Calculations on the (11-20) surface of CaCuAlSb2 (P3m1) (4.4 Å film) with PBE yield a calculated minimum vertical band gap of 1.476 eV.
With PBE, we obtain for the (11-20) facet of C1 Ca1 F1 K1 O3 (P-6m2) (slab thickness = 10.3 Å) a calculated minimum vertical band gap of 3.963 eV.
Calculations on a two-dimensional structure of Bi1 I6 Sb1 (R3) (3 ML) with PBE+D3 yield a calculated minimum vertical band gap of 2.187 eV.
With LDA, we obtain for antifluorite K2Se a calculated minimum vertical band gap of 2.331 eV.
In experiments on H1 In1 O2 (Pmn21), the optical gap is 3.7 eV (at an unstated temperature, by diffuse reflectance, on a powder). Calculations on H1 In1 O2 (Pmn21) with PBE yield a calculated minimum vertical band gap of 1.754 eV.
Calculations on the (11-20) facet of Cd1 Mg1 S4 Zn2 (P3m1) (slab thickness = 3.9 Å) with PBEsol yield a calculated minimum vertical band gap of 2.896 eV.
Calculations on a two-dimensional structure of Cl1 Ga1 Te1 (Pnnm) (2 ML) with HSE06@PBE yield a calculated minimum vertical band gap of 3.056 eV.
With HSE06@PBE, we obtain for the (010) facet of Ge2 S1 Sn1 Te2 (Cm) (slab thickness = 6.3 Å) a calculated minimum vertical band gap of 1.192 eV.
Measurements on bulk GaAs (F-43m) find a band gap of 1.42 eV (300 K, bulk). Calculations on the (10-10) facet of wurtzite GaAs (slab thickness = 10.4 Å) with HSE06@PBE yield a calculated minimum vertical band gap of 1.615 eV.
With PBE, we obtain for the (100) surface of PbSiGe2 (Pmn21) (8.4 Å film) a calculated minimum vertical band gap of 0.335 eV.
With HSE06@PBE, we obtain for the (010) facet of As2 Ge1 Mg1 (Pna21) (slab thickness = 8.4 Å) a calculated minimum vertical band gap of 1.916 eV.
Calculations on Pb1 Sb2 Te4 (R-3m) with HSE06 yield a calculated minimum vertical band gap of 0.422 eV.
Calculations on a slab cut parallel to the (001) plane of In1 N3 Sc2 (approximately 10 Å thick, {110} in cubic notation) with HSE06 yield a calculated minimum vertical band gap of 1.625 eV.
Calculations on Al6 As3 P2 Sb1 (P31m) with LAK yield a calculated minimum vertical band gap of 2.533 eV.
Experiment gives Mg1 O2 Zn1 (alloy, P63mc) a band gap of 4.5 eV (film). With LDA, we obtain for the (110) facet of Mg1 O2 Zn1 (P4/mmm) (slab thickness = 8.6 Å) a calculated minimum vertical band gap of 2.734 eV.
With HSE06@PBE, we obtain for the (010) facet of Ge1 S1 Sn1 Te1 (Cm) (slab thickness = 6.3 Å) a calculated minimum vertical band gap of 1.321 eV.
In the lab, bulk GeO2 (rutile, P42/mnm) shows a band gap of 4.6 eV (single crystal, spectroscopic ellipsometry). With PBEsol+D3(BJ), we obtain for the (100) facet of rutile GeO2 (P42/mnm) (slab thickness = 11.2 Å) a calculated minimum vertical band gap of 1.725 eV.
Calculations on Ga1 In1 P1 Sb1 (R3m) with HSE06+D3(BJ) yield a calculated minimum vertical band gap of 0.776 eV.
With PBE0@PBE, we obtain for the (010) facet of S1 Se1 Zn2 (Pmc21) (slab thickness = 6.7 Å) (remark: doubtful: differences from other cells or methods may come from unequal k-meshes, smearings or other settings) a calculated minimum vertical band gap of 3.649 eV.
Experiment gives Cs2SnCl6 (Fm-3m) an optical gap of 4.4 eV (cubic vacancy-ordered perovskite, powder, optical absorption). Calculations on vacancy-ordered double perovskite Cs2SnCl6 (Fm-3m) with r2SCAN yield a calculated minimum vertical band gap of 3.094 eV.
Calculations on a sheet of SnSSe (C2/m) (2 layers) with HSE06 yield a calculated minimum vertical band gap of 1.770 eV.
Experimentally, bulk LiTaO3 (R3c) has a smallest direct gap of 4.9 eV (298 K). With HSE06@PBE, we obtain for the (11-20) facet of ilmenite-type LiTaO3 (R-3) (slab thickness = 5.3 Å) a calculated minimum vertical band gap of 5.935 eV.
With HSE06@PBE, we obtain for a sheet of SnPtS2Se2 (Pm) (2 layers) a calculated minimum vertical band gap of 1.757 eV.
As measured, AlAs (F-43m) has a smallest direct gap of 3.0 eV (approximate). With HSE06, we obtain for WZ AlAs a calculated minimum vertical band gap of 2.527 eV.
Calculations on a two-dimensional structure of Ge1 Se6 Sn2 (P-31m) (2 ML) with LDA (VWN) yield a calculated minimum vertical band gap of 0.546 eV.
Calculations on a two-dimensional structure of Ga1 Ge2 Te2 Tl1 (R3m) (number of layers: 1) with HSE03 yield a calculated minimum vertical band gap of 0.195 eV.
Calculations on the (11-20) facet of Pb4 S2 Sn1 Te3 (R-3m) (slab thickness = 8.8 Å) with HSE03 yield a calculated minimum vertical band gap of 1.537 eV.
Calculations on a two-dimensional structure of Sb2 Sn1 Te4 (R-3m) (2 ML) with r2SCAN+rVV10 yield a calculated minimum vertical band gap of 0.549 eV.
With WC, we obtain for a (100) film of YPO4 (about 10 Å thick) a calculated minimum vertical band gap of 5.192 eV.
With PBEsol, we obtain for the (11-20) facet of Cd1 Mg1 Se2 (P3m1) (slab thickness = 4.3 Å) a calculated minimum vertical band gap of 2.774 eV.
Calculations on the (010) surface of Ga3Al2As4Sb (Imm2) (6.2 Å film) with r2SCAN yield a calculated minimum vertical band gap of 0.816 eV.
Calculations on the (001) facet of Ge1 O4 Si1 (P-421m) (slab thickness = 16.7 Å) with PBE yield a calculated minimum vertical band gap of 1.007 eV.